Simulation summary

| compound | space group | lab value | theory | result |
|---|---|---|---|---|
| orthorhombic CdZn4Te4Se | Imm2 | - | r²SCAN+rVV10 shifted to the HSE06 gap | calculated absorption onset relative to the band gap 0.08 eV; direct optical absorption onset E_onset at 10 μm⁻¹ 3.19 eV; direct optical absorption coefficient α at λ = 589 nm 0.86 per μm; η_max of an ideal 0.5 μm thick solar cell (direct transitions only) 19.4 % |
| triclinic C6H15NO2 | P-1 | - | r²SCAN+rVV10 | bulk modulus of elasticity 11.1 GPa |
| monoclinic K2Ce(NO3)6 | P2_1/c | volume = 12.98 Å³/atom (293 K, diffraction) | r2SCAN | mean atomic volume 13 Å3/atom |
| monoclinic Y4SiTe2S | P2/m | - | r²SCAN+rVV10 | volume-specific absorption cross-section σ_abs/V of a small sphere in H₂O (400–700 nm) 17 μm²/μm³; volume-specific absorption cross-section σ_abs/V of a small sphere in H₂O (700–1350 nm) 12 μm²/μm³ |
| cubic LiMgPtAl | F-43m | - | r2SCAN | formation energy from the elements -0.8 eV atom⁻¹ |
| orthorhombic CaGaAl | Pnma | - | r2SCAN | calculated band gap Eg 0.0 eV |
| ScHfAg4 | P4/mmm | - | r2SCAN | product of resistivity and electron mean free path along the least favourable axis 83.6 ×10⁻¹⁶ Ω m² |
| tetragonal CaNi4SbP2 | P4/mmm | - | r2SCAN | interband contribution to ε2 at 3 eV 9.6; interband contribution to ε2 at 5 eV 7.3 |
| hexagonal LaWGe3 | P6_3/mmc | - | r2SCAN | 5d-projected local density of states at the Fermi level per eV per lanthanum atom 0.14; 4f-projected local density of states at the Fermi level per eV per lanthanum atom 0.11; 5d-projected local density of states at the Fermi level per eV per tungsten atom 0.56; 4s-projected local density of states at the Fermi level per eV per germanium atom 0.014; 4p-projected local density of states at the Fermi level per eV per germanium atom 0.13 |
| orthorhombic Ba2CrSe3 | Pnma | - | r²SCAN+rVV10 | Cr–Se nearest-neighbor distance 2.50 Å; Ba–Se nearest-neighbor distance 3.19 Å |
| orthorhombic CoNiPt | Imm2 | - | r2SCAN | average Co Bader charge 0.46 e; average Ni Bader charge 0.18 e; average Pt Bader charge -0.64 e |
| trigonal Cs3TlMg2Cl9 | P-3m1 | - | r²SCAN+rVV10 | mean atomic volume 28 Å3/atom |